DFT results

Crystal	Space group	Theory	Result	expt.
CaAl2Si2-type BaMg2As2	-	r²SCAN+rVV10, from the elastic constants	longitudinal sound velocity vl (polycrystalline average) 4.91 km/s; polycrystalline transverse sound velocity 3.00 km/s; Debye characteristic temperature from elastic data 328 K	-
CrB2	#166	DFT-r2SCAN	shear modulus G 252 GPa; E-modulus 585 GPa	CrB2 (P6/mmm): shear modulus 175 GPa (single crystal, 300 K, rectangular parallelepiped resonance), Young's modulus 540 GPa